First-principles data

- Bi2TeS2 [R3m]: r2SCAN, of the electrons alone, at long wavelengths refractive index 3.688, birefringence 1.137
- SbF3 [R3m]: DFT-HSE06 theoretical electronic band gap 6.6 eV; vs measured: SbF3 (Ama2): optical gap = 4.3 eV (UV-vis-NIR absorption edge)
- SnCl2 [P-3m1]: r2SCAN+rVV10 E_form -1.1 eV/atom; vs measured: SnCl2 (Pnma): formation enthalpy = -325 kJ/mol (298 K)
- michenerite (PdBiTe): DFT-r2SCAN E_form -0.3 eV/atom
- Sn2MgCaO6 [R3], carriers: electrons: full matrix elements in PBEsol, on HSE06's bands electron mobility μe (full matrix elements) 200 cm² V⁻¹ s⁻¹
- Al3BC [P6_3/mmc]: DFT-r2SCAN average volume per atom 12 Å3/atom
- Zn3Nd2P4 [P6_3/mmc]: r2SCANh theoretical density 5.27 g cm⁻³
- ZnBeSe2 [I-42d]: DFT-r2SCAN pressure coefficient of the mean refractive index 1.33 10⁻³ per GPa, largest stress-optical coefficient 14.9 per TPa, maximum acousto-optic figure of merit M2 for longitudinal waves 1.61 10⁻¹⁵ s³/kg
- Pb2InYb2 [P4/mbm]: DFT-r2SCAN theoretical density 9.99 g cm⁻³, cohesive energy per atom 2.92 eV/atom, density of states at the Fermi level 0.759 per eV per atom
- NbGaSr2O6 [R-3]: r2SCAN+rVV10 average volume per atom 12 Å3/atom
- Li2NiRu3Si2 [R3m]: DFT-r2SCAN theoretical electronic band gap 0.0 eV
- MnTlF3 [Pm-3m]: DFT-r2SCAN largest local moment 4.22 Bohr magnetons, saturation magnetization 0.00 T, FM stabilisation energy against the most favourable competing order -41 meV per magnetic atom; vs measured: ordered moment = 4.9 μB (for Mn, neutron powder diffraction)
- ZnGeN2 [Pmc2_1]: DFT-r2SCAN maximum eigenvalue of the hole effective-mass tensor 4.84 m_e, splitting between the top two valence bands at the VBM 0.19 eV, closest approach in energy of the next band to the lowest conduction band in the vicinity of the CBM 2.01 eV, minimum splitting between the top two valence bands near the VBM 0.14 eV
- CaSbS2I [C2/m]: rev-vdW-DF2 total magnetic moment per atom 0.0 μB per atom
- Li2MgSnTe4 [I-42m]: DFT-r2SCAN theoretical density 4.23 g cm⁻³, energy above the lowest-energy combination of other phases -6 meV/atom, cohesive energy per atom 2.94 eV/atom
- ThSe [Pm-3m]: r2SCAN+rVV10 E_form -1.6 eV/atom